Computed values

With HSE06, we obtain for Ba2RuAgC (space group P4/mmm) (remark: doubtful: it includes the strain energy of another functional's geometry) an E_f of 0.12 eV atom⁻¹.

Calculations on Na2MgSnBr6 (space group No. 146) with MACE-MPA-0 (machine-learned potential) yield an E_f of -1.44 eV atom⁻¹.

With PBEsol, we obtain for CsPH2 (space group No. 44) an E_f of -0.30 eV atom⁻¹.

Calculations on Sr2PI (space group No. 164) with r2SCAN yield an E_f of -1.65 eV atom⁻¹.

With HSE06, we obtain for Ag2CdSiS3Te (space group No. 8) an E_f of -0.48 eV atom⁻¹.

With HSE06, we obtain for ordered Hf0.5Zr1.5Zn (space group No. 99) an E_f of -0.20 eV atom⁻¹.

With LDA, we obtain for KIn4I5 (space group No. 87) an E_f of -0.91 eV atom⁻¹.

Calculations on HfPd (space group No. 129) with MS-B86bl yield an E_f of -0.65 eV atom⁻¹. When HfPd (Cmcm) is measured, the formation enthalpy is -134.8 kJ/mol (high-temperature mixing calorimetry at 1400 K).

With vdW-DF, we obtain for Ba2HfTiRh2P4 (space group C222) an E_f of -1.15 eV atom⁻¹.

Calculations on Mo3N2 (space group R-3c) with r2SCAN+D3(BJ) yield an E_f of -0.38 eV atom⁻¹.

Calculations on TiNb2Sn (space group No. 131) with optB88-vdW (remark: doubtful: it includes the strain energy of another functional's geometry) yield an E_f of -0.17 eV atom⁻¹.

With mBEEF, we obtain for HfZrO4 (space group I-4m2) an E_f of -3.81 eV atom⁻¹.

With PBEsol, we obtain for HfZr2GeC4 (space group No. 156) an E_f of 0.00 eV atom⁻¹.

With rVV10, we obtain for ordered SnS1.75Te0.25 (space group No. 6) an E_f of -0.42 eV atom⁻¹.

Calculations on InSb3STe2Se3 (space group No. 8) with PBEsol+D3(BJ) (remark: doubtful: it includes the strain energy of another functional's geometry) yield an E_f of -0.25 eV atom⁻¹.

With r2SCAN, we obtain for Cu2SiS2Te (space group No. 44) an E_f of -0.40 eV atom⁻¹.